Computed values

Hf2Zr3VN6 (space group C2), +1.5% uniaxial strain along [010] by DFT (PBE) => computed energy band gap 0.00 eV
tetragonal ordered InP₀.₅As₀.₅ (space group No. 115), +2.25% (001) biaxial strain by GFN1-xTB (tight binding) => min. optical phonon freq. at Γ (imag. as negative) 38.00 cm⁻¹
NaAsTe2 (space group P4/mbm), at 3 GPa by DFT (PBEsol) => lattice constant a 7.047 Å, c lattice constant 3.821 Å, mass density 6.181 g/cc, average nearest-neighbor distance 2.940 Å, smallest first-neighbour distance of arsenic 2.867 Å, distance from arsenic to the furthest atom in its first coordination sphere 2.867 Å
monoclinic TaNbO₅ (space group No. 10) by GLLB-SC (remark: doubtful) => electron band mass 2.00 m_e
trigonal Hf₂MoCN₂ (space group No. 156), -0.5% (0001) biaxial strain by DFT (PBEsol) => out-of-plane strain ε_⊥ for the (0001) orientation 0.445 %
tetragonal SrTiO3 (space group I4/mcm) by DFT (PBEsol) => atomic volume 11.9 Å3/atom [experimental value: volume 11.84 Å³/atom (diffraction)]
trigonal ordered Mg₀.₂₅Zn₀.₇₅S (space group No. 156), -0.75% (0001) biaxial strain by r2SCAN+D3(BJ) (remark: without LO-TO splitting) => ω_max(Γ) 408 cm⁻¹
tetragonal PtSe (space group No. 131) by DFT (LDA) (remark: doubtful: it includes the strain energy of another functional's geometry) => formation energy from the elements -0.23 eV per atom
orthorhombic Si₃GeSn₂ (space group No. 44) by MACE-MPA-0 (machine-learned potential) => atomic volume 25.5 Å3/atom
NiAs-type chromium monoantimonide, FM state by DFT (PBEsol) => DOS near E_F (about ±0.4 eV) 0.588 states/eV per atom, spin polarization ratio near the Fermi energy 32.70 %, maximum spin magnetic moment on a single atom 2.799 μ_B [experimental value: CrSb (B8_1 (NiAs type), P63/mmc): ordered moment 2.7 μB (for Cr, given as 2S, below Neel point, neutron diffraction)]
rhombohedral ordered LiTa₀.₅Nb₀.₅O₃ (space group No. 146), +0.75% (0001) biaxial strain by DFT (PBE) => out-of-plane strain ε_⊥ for the (0001) orientation -0.203 %
rhombohedral ordered AgCl₀.₅Br₀.₅ (space group No. 166) by DFT (PBE) => min. optical phonon freq. at Γ (imag. as negative) 16.74 cm⁻¹
tetragonal Fe₄CoPt₃ (space group No. 139), -1.2% (001) biaxial strain by DFT (LDA) => magnetic moment 1.67 Bohr magnetons per atom
fcc palladium, at 7.5 GPa by DFT (PBEsol) => computed energy band gap 0.00 eV [experimental value: Pd (Fm-3m) at ambient pressure: band gap 0 eV (a metal, no gap)]
Ti2Si3C5 (space group R3m) by DFT (r2SCAN) => atomic volume 11.4 Å3/atom
cubic SrZrO3 (space group Pm-3m) by DFT (PBEsol) (remark: doubtful) => min. optical phonon freq. at Γ (imag. as negative) -83.98 cm⁻¹
rhombohedral ordered Sn₀.₃Ge₀.₄Si₀.₃ (space group No. 160) by GFN1-xTB (tight binding) => atomic volume 26.0 Å3/atom
trigonal ZrSiC₂ (space group No. 156) by PET-OMat-S (machine-learned potential) => formation energy from the elements -0.08 eV per atom
rhombohedral ordered Mg₀.₅Zn₀.₅O (space group No. 166), [0001] axis strained uniaxially by -2% by GLLB-SC => computed energy band gap 5.02 eV [experimental value: Mg0.5Zn0.5O (alloy): band gap 4.5 eV (film, metastable solid solution)]
GST-124 (GeSb₂Te₄), isolated sheet, under an in-plane biaxial strain of +2% by rSCAN => total energy per atom referenced to zero strain 6.122 meV per atom, mean in-plane stress (σ_xx + σ_yy)/2 (negative in compression) 2.196 N/m
anti-Ruddlesden–Popper Ba₄As₂O (space group No. 139) by PBEsol+D3 => harmonic average of the effective mass of holes over crystal directions 0.261 m_e
hexagonal Mg₂Pt (space group No. 180), (101̄0)-plane biaxial strain: +2%, cell clamped out of plane by WC => DOS near E_F (about ±0.4 eV) 0.346 states/eV per atom
cubic Cs₂GeI₆ (space group No. 225), keeping the Cs₂SnI₆ lattice by MACE-MPA-0+D3(BJ) (machine-learned potential) => G_VRH 3.31 GPa, Young's modulus (Voigt–Reuss–Hill average) 8.94 GPa, C11 12.69 GPa, C12 8.49 GPa, C44 4.50 GPa, ν_H 0.349
tetragonal strontium nickel molybdate by DFT (PBEsol) => magnetic moment 0.20 Bohr magnetons per atom
monoclinic TaZrS₄ (space group No. 10) by DFT (LDA) (remark: doubtful: it includes the strain energy of another functional's geometry) => formation energy from the elements -1.42 eV per atom
HfZrTiGeO8 (space group I-4), +3% biaxial strain in the (001) plane by DFT (PBE) => lattice constant a 5.094 Å, c lattice constant 10.33 Å, mass density 6.422 g/cc, average nearest-neighbor distance 1.910 Å, smallest first-neighbour distance of hafnium 2.179 Å, distance from hafnium to the furthest atom in its first coordination sphere 2.279 Å
trigonal WZrS₃Se (space group No. 156) by GFN1-xTB (tight binding) (remark: doubtful: it relaxed to a cell whose proportions differ from the given one's by over 8%) => DOS near E_F (about ±0.2 eV) 0.456 states/eV per atom
orthorhombic CuInAsCl (space group No. 24), +2% (100) biaxial strain by DFT (PBEsol) => total energy per atom referenced to zero strain 2.188 meV per atom, mean in-plane normal stress in the tension-positive convention 0.812 GPa
monoclinic ordered ZrI₁.₅Br₁.₅ (space group No. 6) by DFT (r2SCAN) (remark: doubtful: it includes the strain energy of another functional's geometry) => formation energy from the elements -1.51 eV per atom
trigonal elemental sulfur (S) (space group No. 152) by DFT (PBEsol) => C33 120.7 GPa, C44 7.51 GPa, ν_H 0.257 [experimental value: S (amorphous, glassy): Poisson's ratio 0.379 (273 K)]
tetragonal ordered Sr₀.₅Ca₀.₅ZrO₃ (space group No. 121) by SevenNet-0 (machine-learned potential) (remark: without LO-TO splitting) => ω_max(Γ) 782 cm⁻¹
trigonal Al₂NP (space group No. 156), +2.4% (0001) biaxial strain by PET-OMat-S (machine-learned potential) => atomic volume 15.8 Å3/atom